First-principles data

[r²SCAN] MnFeAs (P-62m): magnetic moment per atom = 1.6 μB per atom
[GGA-PBE] cubic BaTiO3, -3% biaxial strain in the (110) plane: crystal density = 6.236 g/cm3, mean nearest-neighbour (NN) spacing = 2.129 Å, smallest first-neighbour distance of oxygen = 1.948 Å, d_max from O to its first coordination shell = 1.997 Å, (110) out-of-plane strain = 1.797 %; vs experimental value: unstrained BaTiO3 (cubic, Pm-3m): density = 6.02 g/cm³
[GGA-PBE] rhombohedral LaOF: theoretical minimum direct band gap = 4.243 eV
[GGA-PBE] PbGeSeTe (R3m): electron band mass = 0.15 m₀
[SevenNet-l3i5 (machine-learned potential)] K2OsF5Br (I4mm): heat of formation = -2.1 eV atom⁻¹
[GGA-PBEsol] Cs2Ag4Cl4IBr (Pm), -2.4% uniaxial strain along [001]: unit cell dimension a = 7.806 Å, cell length b = 5.767 Å, c-axis lattice parameter = 8.605 Å, crystal density = 4.717 g/cm3, mean nearest-neighbour (NN) spacing = 2.739 Å, smallest first-neighbour distance of silver = 2.549 Å
[MACE-MPA-0 (machine-learned potential)] ZrTa2C3 (C2/m), +0.75% biaxial strain in the (001) plane: strain energy per atom = 2.715 meV/atom, average in-plane normal stress (+ tensile, − compressive) = 4.904 GPa
[PET-MAD-S 1.6 (machine-learned potential)] In2GaAl2P5 (Cm): isotropic shear modulus μ (Hill approximation) = 39.67 GPa, E_VRH = 100.7 GPa, Poisson's ratio (Voigt–Reuss–Hill average) = 0.269, empirical-model Hv = 5.991 GPa, polycrystalline P-wave velocity = 5.774 km s⁻¹, aggregate shear-wave velocity VS = 3.244 km s⁻¹
[MACE-MPA-0 (machine-learned potential)] PtFe5 (P-3m1): average volume per atom = 13 A^3/atom
[LAK] K3SbTe4 (R3c), -2.4% uniaxial strain along [11-20]: theoretical band gap = 0.8 eV
[revTPSS] RuPd2Ir3Si3 (Amm2) (remark: doubtful: it includes the strain energy of another functional's geometry): heat of formation = -0.5 eV atom⁻¹
[GGA-PBE] cubic spinel V2AlO4, +6.75% shear strain between [110] and [001]: mean density of states in a window of roughly ±0.4 eV centred on EF = 0.613 states/eV per atom, strain energy per atom = 9.938 meV/atom, stress in shear = 4.759 GPa
[LDA] RhCu3Al8 (C2), +1.2% biaxial strain in the (001) plane: unit cell dimension a = 7.690 Å, cell length b = 6.044 Å, c-axis lattice parameter = 7.642 Å, crystal density = 4.874 g/cm3, mean nearest-neighbour (NN) spacing = 2.475 Å, smallest first-neighbour distance of aluminum = 2.506 Å
[LDA] FeZnO2 (C2/m) (remark: not the ground state): magnetic moment per atom = 0.0 μB per atom
[PBEsol0] wurtzite CdS (P6_3mc): theoretical band gap = 2.6 eV; vs experimental value: band gap = 2.42 eV
[PET-OMat-S (machine-learned potential)] SnPbGe2 (Pmn2_1), -2% biaxial strain in the (001) plane: average volume per atom = 31 A^3/atom
[PET-OMAD-S+D3(BJ) (machine-learned potential)] Mo3WS8 (Imm2): average volume per atom = 16 A^3/atom
[PET-OMat-S (machine-learned potential)] WSSe, nanosheet, +0.75% uniaxial strain along a shortest lattice vector: strain energy per atom = 0.628 meV/atom, 2D uniaxial stress σ (positive in tension) = 0.863 N/m
[GGA-PBEsol] AlSb, +3% biaxial strain in the (111) plane: average volume per atom = 31 A^3/atom; vs experimental value: unstrained AlSb (F-43m): volume = 28.86 Å³/atom (diffraction)
[r²SCAN] Sr2PdO3 (Immm) (remark: without LO-TO splitting): highest phonon wavenumber at q = 0 (without LO–TO splitting) = 628 cm⁻¹
[LDA] In2TeS (R-3m): mean density of states in a window of roughly ±0.2 eV centred on EF = 0.516 states/eV per atom, avg. Fermi velocity vF = 6.845 10⁵ m/s
[GGA-PBEsol] Mg14CuMnO16 (P4/mmm), -0.8% biaxial strain in the (001) plane: unit cell dimension a = 8.401 Å, c-axis lattice parameter = 4.220 Å, crystal density = 3.985 g/cm3, mean nearest-neighbour (NN) spacing = 2.070 Å, smallest first-neighbour distance of manganese = 2.081 Å, d_max from Mn to its first coordination shell = 2.110 Å
[r²SCAN+D4] InGaO3 (C2/m) (remark: doubtful: it includes the strain energy of another functional's geometry): heat of formation = -1.9 eV atom⁻¹
[GGA-PBEsol] PdPtGaAl (P4mm), on the lattice of PdNiGaAl: mean density of states in a window of roughly ±0.2 eV centred on EF = 0.361 states/eV per atom, avg. Fermi velocity vF = 8.506 10⁵ m/s